Calculated properties

r²SCAN+rVV10 run on bismuthinite (Bi2S3) in Pnma finished: mean atomic volume = 25.1 Å³/atom; vs experiment: volume 25.35 Å³/atom (diffraction)
rVV10 run on monoclinic K2CuGa3Se6 in C2/c finished: mean atomic volume = 27.1 Å³/atom; vs experiment: volume 26.18 Å³/atom (293 K, diffraction)
optB86b-vdW run on tetragonal HgCl (mercury monochloride) in I4/mmm finished: mean atomic volume = 27.6 Å³/atom; vs experiment: volume 27.35 Å³/atom (diffraction)
BEEF-vdW run on cubic perovskite potassium trifluoromanganate finished: mean atomic volume = 15.9 Å³/atom; vs experiment: volume 14.66 Å³/atom (190 K, diffraction)